[GGA-PBEsol] Mg2SnSiAs4 in No. 82, -2% biaxial strain in the (110) plane: c = 11.07 Å, ρ = 4.133 g/cm³, mean NN distance = 2.438 Å, minimum first-shell distance around Mg = 2.576 Å, longest Mg–neighbour distance in the first coordination sphere = 2.633 Å, ε⊥ (normal to the (110) plane) = 1.895 %
[GGA-PBEsol] Ba3Sc2O6 in No. 139 (remark: doubtful): c = 21.17 Å
[GGA-PBEsol] InAlO3 in No. 155, +1% biaxial strain in the (10-10) plane: c = 13.72 Å, ρ = 5.909 g/cm³, mean NN distance = 1.973 Å, minimum first-shell distance around In = 2.073 Å, longest In–neighbour distance in the first coordination sphere = 2.303 Å, ε⊥ (normal to the (10-10) plane) = -0.794 %
[GGA-PBEsol] scheelite-type KRuO4, +4.5% biaxial strain in the (110) plane: c = 13.14 Å, ρ = 3.217 g/cm³, mean NN distance = 1.902 Å, minimum first-shell distance around Ru = 1.730 Å, longest Ru–neighbour distance in the first coordination sphere = 1.730 Å, ε⊥ (normal to the (110) plane) = -3.104 % [measured: unstrained KRuO4 (I41/a): a = 5.611, c = 12.959 Å (280 K, neutron powder diffraction), density 3.32 g/cm³]
[GGA-PBE] NaSr2CBr in No. 99, +0.75% uniaxial strain along [100]: c = 5.117 Å, ρ = 3.131 g/cm³, mean NN distance = 2.731 Å, minimum first-shell distance around Br = 3.216 Å, longest Br–neighbour distance in the first coordination sphere = 3.253 Å, mean ε_trans = -0.351 %
[GGA-PBEsol] 8H-SiC in No. 186, +0.8% biaxial strain in the (10-10) plane: c = 20.30 Å, ρ = 3.180 g/cm³, mean NN distance = 1.888 Å, minimum first-shell distance around C = 1.887 Å, longest C–neighbour distance in the first coordination sphere = 1.905 Å, ε⊥ (normal to the (10-10) plane) = -0.276 % [measured: unstrained SiC (4-layer polytype, P63mc): density 3.2 g/cm³ (ceramic, sintered, mixed 4H/6H, powder with 1.69 wt% O); unstrained SiC (8H1 (ccch stacking), P63mc): a = 3.079, c = 20.147 Å]
[rev-vdW-DF2] h-BN in P63/mmc, +2% uniaxial strain along [11-20]: c = 6.554 Å, ρ = 2.270 g/cm³, mean NN distance = 1.449 Å, minimum first-shell distance around N = 1.449 Å, longest N–neighbour distance in the first coordination sphere = 1.466 Å, mean ε_trans = -0.173 % [measured: unstrained BN (hexagonal (h-BN), P63/mmc): a = 2.504, c = 6.666 Å; unstrained BN (layered, graphite-like, P63/mmc): density 2.25 g/cm³]
[GGA-PBEsol] NaLiNb2O6 in No. 146, -1% biaxial strain in the (11-20) plane: c = 13.67 Å, ρ = 4.614 g/cm³, mean NN distance = 1.953 Å, minimum first-shell distance around Nb = 1.876 Å, longest Nb–neighbour distance in the first coordination sphere = 2.125 Å, ε⊥ (normal to the (11-20) plane) = 0.663 %
[GGA-PBE] wurtzite CuCl, -1% uniaxial strain along [11-20]: c = 6.340 Å, ρ = 4.124 g/cm³, mean NN distance = 2.329 Å, minimum first-shell distance around Cu = 2.329 Å, longest Cu–neighbour distance in the first coordination sphere = 2.358 Å, mean ε_trans = 0.387 % [measured: unstrained CuCl (P63mc): a = 3.91, c = 6.42 Å (high-temperature form, above 412 C); unstrained CuCl (nantokite, F-43m): density 4.136 g/cm³ (298 K)]
[GGA-PBEsol] CoNiSi2 in No. 123, -3.6% biaxial strain in the (100) plane: c = 5.345 Å, ρ = 6.811 g/cm³, mean NN distance = 2.396 Å, minimum first-shell distance around Co = 2.390 Å, longest Co–neighbour distance in the first coordination sphere = 2.390 Å, ε⊥ (normal to the (100) plane) = 6.967 %
[GGA-PBEsol] Zn3InAlO6 in No. 160, -1.2% uniaxial strain along [1-100]: c = 41.49 Å, ρ = 5.723 g/cm³, mean NN distance = 1.951 Å, minimum first-shell distance around O = 1.868 Å, longest O–neighbour distance in the first coordination sphere = 2.182 Å, mean ε_trans = 0.410 %
[GGA-PBE] Li2TaNbO6 in No. 148, +1% biaxial strain in the (10-10) plane: c = 13.99 Å, ρ = 5.788 g/cm³, mean NN distance = 2.003 Å, minimum first-shell distance around O = 1.995 Å, longest O–neighbour distance in the first coordination sphere = 2.039 Å, ε⊥ (normal to the (10-10) plane) = -0.593 %
[GGA-PBE] LiBr in No. 194, -2% biaxial strain in the (10-10) plane: c = 6.325 Å, ρ = 3.561 g/cm³, mean NN distance = 2.708 Å, minimum first-shell distance around Li = 2.708 Å, longest Li–neighbour distance in the first coordination sphere = 2.762 Å, ε⊥ (normal to the (10-10) plane) = 1.260 % [measured: unstrained LiBr (Fm-3m): density 3.5 g/cm³ (293 K)]
[GGA-PBE] Hf2SnSiO8 in No. 119, -2% biaxial strain in the (100) plane: c = 6.289 Å, ρ = 7.372 g/cm³, mean NN distance = 1.831 Å, minimum first-shell distance around Hf = 2.033 Å, longest Hf–neighbour distance in the first coordination sphere = 2.227 Å, ε⊥ (normal to the (100) plane) = 1.453 %
[GGA-PBE] Pb2SSe in No. 166, -1.2% biaxial strain in the (10-10) plane: c = 20.90 Å, ρ = 7.746 g/cm³, mean NN distance = 3.018 Å, minimum first-shell distance around Se = 3.079 Å, longest Se–neighbour distance in the first coordination sphere = 3.088 Å, ε⊥ (normal to the (10-10) plane) = 1.052 %
[GGA-PBE] CuSbS2 in No. 160 (remark: doubtful): c = 21.60 Å